First-principles data

Cu3Ru7O20 (Cmmm) / r2SCAN meta-GGA / site magnetic moment (max.) 0.91 μB / μ0M 0.01 T / magnitude of the spin polarisation of the Fermi-level density of states 16 %
double perovskite Ba2MnMoO6 (Fm-3m) / HSE06 hybrid DFT / site magnetic moment (max.) 4.23 μB / μ0M 0.00 T [measured: ordered moment 4.04 μB (cubic rock-salt-ordered double perovskite, powder, for Mn, neutron diffraction)]
orthorhombic Rh₃VGe₂ (Pmn2₁) / r2SCAN meta-GGA / site magnetic moment (max.) 1.92 μB / μ0M 0.00 T / magnitude of the spin polarisation of the Fermi-level density of states 0.0 % / energy change from FM to the most stable non-FM ordering -63 meV per magnetic atom
Rb2VRh3As4 (P42/mcm) / r²SCAN+rVV10 / site magnetic moment (max.) 1.43 μB / μ0M 0.00 T / magnitude of the spin polarisation of the Fermi-level density of states 0.0 % / energy change from FM to the most stable non-FM ordering -16 meV per magnetic atom
NiFe2O4 (Pmma) / r²SCAN+U / site magnetic moment (max.) 3.92 μB / μ0M 0.00 T / energy change from FM to the most stable non-FM ordering -173.3 meV per magnetic atom [measured: NiFe2O4 (inverse spinel, Fd-3m): ordered moment 4.86 μB (for Fe, tetrahedral A site, neutron diffraction); NiFe2O4 (spinel, Fd-3m): saturation magnetisation 0.34 T (298 K)]
monoclinic potassium hexafluorocobaltate(III) (C2/c) / r²SCAN+U (remark: the magnetic order is undecided) / site magnetic moment (max.) 3.15 μB / μ0M 0.00 T / energy change from FM to the most stable non-FM ordering 0.0 meV per magnetic atom
monoclinic TcMnSm₂O₆ (P2₁/c) / HSE06 hybrid DFT (remark: 4f moments left out) / site magnetic moment (max.) 4.17 μB / μ0M 0.19 T / energy change from FM to the most stable non-FM ordering -75 meV per magnetic atom
orthorhombic Ta₄FeTe₄ (Cccm) / r²SCAN+rVV10 / site magnetic moment (max.) 1.42 μB / μ0M 0.00 T / magnitude of the spin polarisation of the Fermi-level density of states 0.0 %
Mn2InSbTe (I4mm) / r2SCAN meta-GGA / site magnetic moment (max.) 4.15 μB / μ0M 0.00 T / energy change from FM to the most stable non-FM ordering -326.6 meV per magnetic atom
β-titanium tribromide / r²SCAN+rVV10 / site magnetic moment (max.) 0.64 μB / μ0M 0.00 T / energy change from FM to the most stable non-FM ordering -91 meV per magnetic atom
YMnIn (Amm2) / r2SCAN meta-GGA / site magnetic moment (max.) 4.15 μB / μ0M 0.17 T / magnitude of the spin polarisation of the Fermi-level density of states 71 % / energy change from FM to the most stable non-FM ordering -132.5 meV per magnetic atom
orthorhombic UNaO₂Br₂ (Amm2) / r²SCAN+U / site magnetic moment (max.) 0.92 μB / μ0M 0.00 T / energy change from FM to the most stable non-FM ordering -17 meV per magnetic atom
monoclinic NpSrF₅ (Cc) / r2SCAN meta-GGA (remark: the magnetic order is undecided) / site magnetic moment (max.) 3.55 μB / μ0M 0.49 T / energy change from FM to the most stable non-FM ordering 0.0 meV per magnetic atom
Cs2NaCeCl6 (Fm-3m) / r2SCAN meta-GGA / site magnetic moment (max.) 0.99 μB / μ0M 0.04 T / energy change from FM to the most stable non-FM ordering 0.0 meV per magnetic atom
orthorhombic Zr₂MnN₃ (Immm) / r2SCAN meta-GGA / site magnetic moment (max.) 2.07 μB / μ0M 0.00 T / magnitude of the spin polarisation of the Fermi-level density of states 0.0 % / energy change from FM to the most stable non-FM ordering -24 meV per magnetic atom
cubic VTi₃N₄ (Pm3̄m) / r2SCAN meta-GGA / site magnetic moment (max.) 1.54 μB / μ0M 0.00 T / magnitude of the spin polarisation of the Fermi-level density of states 0.0 % / energy change from FM to the most stable non-FM ordering -223 meV per magnetic atom
triclinic FeSiF₆ (P1̄) / r²SCAN+U (remark: the magnetic order is undecided) / site magnetic moment (max.) 3.52 μB / μ0M 0.00 T / energy change from FM to the most stable non-FM ordering -0.4 meV per magnetic atom
monoclinic CrNa₂Cl₄ (P2₁/c) / r²SCAN+U / site magnetic moment (max.) 3.46 μB / μ0M 0.00 T / energy change from FM to the most stable non-FM ordering -2 meV per magnetic atom
cubic Pt₆NbGd (Fm3̄m) / r2SCAN meta-GGA (remark: the magnetic order is undecided) / site magnetic moment (max.) 6.98 μB / μ0M 0.62 T / magnitude of the spin polarisation of the Fermi-level density of states 9 % / energy change from FM to the most stable non-FM ordering 2 meV per magnetic atom
tetragonal FeSiO₄ (I4̄) / r²SCAN+U / site magnetic moment (max.) 3.17 μB / μ0M 0.00 T / energy change from FM to the most stable non-FM ordering -8.1 meV per magnetic atom
trigonal vanadium monoxide (P3m1) / r²SCAN+U / site magnetic moment (max.) 2.18 μB / μ0M 0.00 T
tetragonal FeIBrF (P4̄m2) / r²SCAN+rVV10 / site magnetic moment (max.) 3.66 μB / μ0M 0.00 T / energy change from FM to the most stable non-FM ordering -49 meV per magnetic atom
orthorhombic CoLiF₄ (Pnc2) / PBE+U / site magnetic moment (max.) 3.00 μB / μ0M 0.00 T / energy change from FM to the most stable non-FM ordering -57 meV per magnetic atom [measured: CoLiF4 (P21/c): ordered moment 3.62 μB (for Co, at 2 K, by neutron diffraction, on a powder)]
monoclinic VTiLa₂O₆ (C2/m) / r²SCAN+U / site magnetic moment (max.) 2.01 μB / μ0M 0.00 T / energy change from FM to the most stable non-FM ordering -20 meV per magnetic atom
orthorhombic Mn₂PaP₂ (Pnma) / DFT (PBE) / site magnetic moment (max.) 1.58 μB / μ0M 0.00 T / magnitude of the spin polarisation of the Fermi-level density of states 0.0 % / energy change from FM to the most stable non-FM ordering -15 meV per magnetic atom
tetragonal CrGeSbO₆ (P4₂nm) / r²SCAN+U / site magnetic moment (max.) 2.43 μB / μ0M 0.00 T / energy change from FM to the most stable non-FM ordering -2 meV per magnetic atom
tetragonal Pd₂UGe₂ (I4/mmm) / r2SCAN meta-GGA / site magnetic moment (max.) 2.56 μB / μ0M 0.00 T / magnitude of the spin polarisation of the Fermi-level density of states 0.0 % / energy change from FM to the most stable non-FM ordering -55 meV per magnetic atom [measured: ordered moment 1.97 μB (powder, for U, 4.2 K, neutron diffraction)]
tetragonal MnNiTe (P4/nmm) / r2SCAN meta-GGA / site magnetic moment (max.) 4.08 μB / μ0M 0.00 T / energy change from FM to the most stable non-FM ordering -44 meV per magnetic atom
tetragonal ReZrBa₂O₆ (P4/mmm) / r2SCAN meta-GGA / site magnetic moment (max.) 1.25 μB / μ0M 0.00 T / energy change from FM to the most stable non-FM ordering -392 meV per magnetic atom
hexagonal ReBaO₃ (P6₃/mmc) / r2SCAN meta-GGA / site magnetic moment (max.) 0.97 μB / μ0M 0.00 T / energy change from FM to the most stable non-FM ordering -274 meV per magnetic atom
monoclinic FeMn₂Na₃O₆ (C2/m) / r²SCAN+U+rVV10 / site magnetic moment (max.) 3.96 μB / μ0M 0.00 T / energy change from FM to the most stable non-FM ordering -25 meV per magnetic atom
orthorhombic Re₂LaKO₆ (Pmma) / r2SCAN meta-GGA / site magnetic moment (max.) 1.06 μB / μ0M 0.00 T / energy change from FM to the most stable non-FM ordering -371 meV per magnetic atom